How well do first-principles methods describe Na2Eu(CO3)F3 (Pbca)?

Volume. Calculations give 12.49 Å³/atom with r²SCAN. Experiment gives 12.52 Å³/atom (diffraction).